DFT results

HSE06 gives chalcopyrite ZnGeAs2 (+2.4% (110) biaxial strain) a V/N of 23.6 Å³/atom. In the lab, unstrained ZnGeAs2 (I-42d) shows a volume of 22.40 Å³/atom (diffraction). r²SCAN gives CaAgSiGe2 (I4mm, No. 107) a calculated bandgap of 0.00 eV. rVV10 predicts that ZrSn2S4Se2 (P3m1, No. 156) (1 GPa) (remark: without LO-TO splitting) has a highest phonon wavenumber at q = 0 (without LO–TO splitting) of 326 cm^-1. OFR2 predicts that TlGeSbBr6 (P312) has a V/N of 34.4 Å³/atom. r²SCAN gives Rb2TiCl4Br2 (I4/mmm, No. 139) (biaxially strained by +2.4% in the (001) plane, cell otherwise fixed) (remark: without LO-TO splitting) a highest phonon wavenumber at q = 0 (without LO–TO splitting) of 327 cm^-1. revTPSS predicts that Hg2Pb2SSeTe2 (Cmm2, No. 35) (remark: doubtful: the gap is so narrow that the bands may be crossed or inverted) has a calculated bandgap of 0.10 eV. MACE-MPA-0 (machine-learned potential) predicts that Ga4N2PAs (R3m, No. 160) has a ΔHf of -0.18 eV/atom. MACE-MPA-0 (machine-learned potential) gives scheelite-type CaMoO4 (I41/a) (-0.5% biaxial strain in the (110) plane) a strain-induced change in total energy of 0.252 meV atom⁻¹ and a mean in-plane stress (negative in compression) of -0.585 GPa. G0W0+BSE predicts that CaMgHf2O6 (Imm2, No. 44) has a 589 nm refractive index with excitonic contributions included of 2.103. r²SCAN gives Ta2MoPt (Fm-3m, No. 225) a V/N of 16.6 Å³/atom. PBEsol predicts that TiMoCN (P31m, No. 157) has an electronic density of states near the Fermi level (within about 0.4 eV) of 0.460 states/eV per atom, a shear modulus (VRH average) of 123.6 GPa, a Young's modulus E in the Hill approximation of 321.9 GPa, a C11 of 417.9 GPa, a C12 of 226.2 GPa and a C13 of 148.5 GPa. MACE-MPA-0 (machine-learned potential) predicts that YRhAuCu (Pmmm) has a ΔHf of -0.52 eV/atom. r²SCAN predicts that Li2Al2SeS3 (C2, No. 5) has a ΔHf of -1.43 eV/atom. r²SCAN gives CaRhSiN (P4/nmm, No. 129) an intrinsic resistivity at 300 K of 42.8 uOhm cm. PBEsol gives B-Gd2O3 a calculated bandgap of 2.86 eV. In experiments on it, the optical gap is 5.1 eV (roughly, at an unstated temperature, by electron energy-loss spectroscopy, on a thinned polycrystal). PET-OMat-S (machine-learned potential) predicts that CuAuMnGeSe4 (I-4) (remark: doubtful: the cell and its end members may not have kept one structure) has a formation energy referenced to the I-42m phases of Cu2MnGeSe4 and Au2MnGeSe4 of 0.855 meV atom⁻¹.